Simulation summary

* CsCl-type ScAu: SCAN density of states within about 0.2 eV of the Fermi level 0.559 states/eV per atom, mean Fermi velocity 6.734 10⁵ m/s
* Ag-Cd-Ga compound Ag6CdGa (P4/mmm, #123): HSE06 volume 17.8 Å³/atom
* NiPtPd4Au2 (I4/mmm): r2SCAN+rVV10 net magnetic moment 0.33 μB/atom
* beta-CuCNS (R3m), +1.6% uniaxial strain along [11-20], other dimensions held: DSH calculated band gap 4.68 eV; vs expt.: unstrained CuCNS (beta, hexagonal (rhombohedral), R3m): band gap 3.6 eV (powder, UV-visible absorption)
* fluorite-type PbO2: HSE06 volume 12.2 Å³/atom; vs expt.: PbO2 (P42/mnm): volume 13.88 Å³/atom (diffraction)
* eta-UO3: LAK (remark: doubtful: it includes the strain energy of another functional's geometry) formation energy -3.43 eV/atom; vs expt.: UO3 (phase not stated): formation enthalpy -302 kcal/mol (298 K)
* Ga2AlSb2P (Imm2, #44): PET-MAD-S 1.6 (machine-learned potential) lowest optical phonon at the zone centre (negative if imaginary) 65.20 cm⁻¹
* HgInTeI (P3m1, #156), -0.8% isotropic strain within the (0001) plane: DD-RSH-CAM calculated smallest direct gap 1.874 eV